DFT results

Compound, Symmetry, Case, Functional, Remark, Result, experiment
C12H14Cl2N2O8, P-1, at 1.5 GPa, HSE06+D3, -, lattice constant a 5.983 Å; lattice constant b 6.402 Å; lattice constant c 9.550 Å; density 1.806 g/cm³; mean distance to the nearest neighbour 1.186 Å; shortest distance from H to its first shell of neighbours 1.077 Å, "C12H14Cl2N2O8 (P-1): a = 6.069, b = 6.726, c = 9.8 Å (single crystal, 120 K, single-crystal X-ray diffraction, on the paper's own axes)"
rhombohedral ordered Mg0.4Cd0.6S0.6Se0.4, #160, -, SOGGA, doubtful: it includes the strain energy of another functional's geometry, energy of formation -0.83 eV/atom, -
SrPbH6, R-3, -, r²SCAN, -, elastic constant C33 111.5 GPa; elastic constant C44 11.01 GPa; Poisson's ratio (Hill average) 0.237; longitudinal speed of sound in a polycrystal 3.303 km/s; transverse speed of sound in a polycrystal 1.938 km/s; elastic Debye temperature 280.3 K, -
rhombohedral IrPtGe2Si2, #166, -, BLYP, -, density of states within about 0.2 eV of the Fermi level 0.218 states/eV per atom, -
cubic Mn-Pt compound Mn3Pt, #223, -, PBEsol+SOC, -, net moment 2.47 μB/atom, -
rhombohedral ZrSi4C5, #160, -, r²SCAN, -, energy of formation -0.21 eV/atom, -
RbNa2Bi, Pmmn, -, WC, -, energy of formation -0.44 eV/atom, -
orthorhombic Sr-Au-Ag compound Sr2Au3Ag4, #69, uniaxial strain ∥ [001]: -0.75%, HSE06, -, "density of states within about 0.2 eV of the Fermi level 0.298 states/eV per atom; energy relative to the unstrained cell 0.214 meV/atom; uniaxial stress, positive in tension -0.567 GPa", -
monoclinic rubidium osmium oxide Rb4OsO4, #12, -, HSEsol, -, net moment 0.22 μB/atom, -
hexagonal Mn-Ga-Al compound MnGa2Al6, #189, -, r²SCAN, -, bulk modulus 95 GPa, -
Ca2MgAg4Ga3, P-4m2, -, PBEsol, -, bulk modulus 59 GPa, -
trigonal GaSiO3, #162, +1.5% [1-100]/[0001] shear strain, QSGW, -, calculated band gap 7.34 eV, -
MgZnO2, I-42d, -, PBEsol, -, static permittivity 7.4, -
trigonal Zn3Se2Te, #156, -, HSE06, -, volume 25.0 Å³/atom, -
orthorhombic calcium hafnium nitride CaHfN2, #59, -, HLE17, doubtful, mean electron mass 0.42 m_e, -
tetragonal strontium oxide SrO2, #139, uniaxial strain ∥ [100]: -1%, r²SCAN+SOC, -, calculated smallest direct gap 3.481 eV, -
rhombohedral lead silicide Pb3Si13, #160, -, WC, -, density of states within about 0.4 eV of the Fermi level 0.155 states/eV per atom, -
rutile NbO2, P42/mnm, -, PBEsol, -, density of states within about 0.2 eV of the Fermi level 0.498 states/eV per atom, -
triclinic C10H8Cl2AgI2N2, #2, (001) plane strained biaxially by -1.2%, r²SCAN+D3(BJ), -, lattice constant a 3.986 Å; lattice constant b 8.324 Å; lattice constant c 10.30 Å; density 2.905 g/cm³; mean distance to the nearest neighbour 1.365 Å; shortest distance from Cl to its first shell of neighbours 2.488 Å, -
LaTiNO2, I212121, -, r²SCAN+rVV10, doubtful, hole mass (harmonic mean over directions) 0.922 m_e, -
tetragonal Ag-In compound Ag3In, #139, "uniaxial ε_[001] = +1.6%, ε_⊥ = 0", r²SCAN, -, "density of states within about 0.2 eV of the Fermi level 0.289 states/eV per atom; mean Fermi velocity 12.94 10⁵ m/s; energy relative to the unstrained cell 1.553 meV/atom; uniaxial stress, positive in tension 1.595 GPa", -
trigonal Ag-Cu-In compound Ag2CuIn3, #156, -, RPA@r²SCAN, -, energy of formation 0.10 eV/atom, -
orthorhombic barium tin oxide Ba3Sn2O7, #65, (100) plane strained biaxially by -2.4%, PBEsol, -, volume 15.0 Å³/atom, -
cubic Kr, #225, pressure: 4 GPa, mTASK, doubtful, hole mass (harmonic mean over directions) 1.472 m_e, -